formula & space group & case & theory & remark & result & measured \\
\hline
Bi$_8$InLiTe$_{14}$ & P2/m & - & PET-OMat-S+D3(BJ) (machine-learned potential) & - & shear modulus (VRH average) 19.13 GPa; E$_{Hill}$ 49.74 GPa; Voigt-Reuss-Hill Poisson ratio ν$_{VRH}$ 0.300 & - \\
CuAu-ordered Ga$_{0.5}$Al$_{0.5}$N & - & uniaxial strain ε = +1.5% along [001] & HSE06@PBE & - & calculated smallest direct gap 3.877 eV & - \\
Ge$_4$Ni$_2$PdPt & Pm & biaxially strained by +1.5% in the (001) plane & DFT-PBEsol & - & mean atomic volume 14.8 Å3/atom & - \\
MnTe (manganese telluride) & P6$_3$/mmc & - & vdW-DF-C09 & not the ground state & net magnetic moment μ 1.96 μB per atom & - \\
HfPtS$_4$ & P2/m & biaxially strained by -1.2% in the (100) plane & r2SCAN+rVV10 & - & mean atomic volume 20.3 Å3/atom & - \\
ZnTe & F-43m & - & DFT (LDA) & - & calculated E$_{gap}$ 0.84 eV & band gap 2.26 eV \\
GaIn$_3$SSe$_3$ & P3m1 & - & DFT-r2SCAN & - & calculated smallest direct gap 0.809 eV & - \\
α-quartz SiO2 & P3121 & -0.5% biaxial strain in the (0001) plane & non-SCC DFTB (tight binding) & - & mean atomic volume 12.2 Å3/atom & unstrained SiO2 (P3221): volume 12.56 Å³/atom (diffraction) \\
IrNiO$_6$Sr$_3$ & R$\bar{3}$c & - & PBE+U & - & E$_{form}$ -2.29 eV/atom & - \\
B2 AuZn & Pm-3m & - & DFT-PBEsol & - & elastic stiffness c44 58.91 GPa; Voigt-Reuss-Hill Poisson ratio ν$_{VRH}$ 0.433 & C44 66.6 GPa (single crystal, 0 K, resonant ultrasound spectroscopy) \\
ordered MoS$_{0.5}$Te$_{1.5}$ & P$\bar{3}$m1 & - & DFT (LDA) & doubtful: it includes the strain energy of another functional's geometry & E$_{form}$ -0.39 eV/atom & - \\
GaN$_3$ScY & Pm & - & DFT-PBE & - & mean atomic volume 12.3 Å3/atom & - \\
GeSiTaTi & Pmmm & - & LAK & - & electronic density of states near the Fermi level (within about 0.2 eV) 0.420 states/eV per atom & - \\
Ba3HfTi2O9 & Cmmm & +2% uniaxial strain along [100], other dimensions held & MACE-MPA-0 (machine-learned potential) & - & ΔE vs. the undeformed cell 4.913 meV/atom; σ$_{uniaxial}$ (tensile > 0) 5.616 GPa & - \\
Cu$_2$Se (copper(I) selenide) & Pn$\bar{3}$m & at p = 1.5 GPa & DFT-HSE06 & - & calculated E$_{gap}$ 2.90 eV & Cu2Se (cubic, Fm-3m) at ambient pressure: band gap 1.4 eV (indirect) \\
Na$_4$O$_9$P$_2$Ti & Cmme & applied [010]–[100] shear of +4.5% & DFT-PBEsol & - & ΔE vs. the undeformed cell 1.165 meV/atom; shearing stress (τ) 0.885 GPa & - \\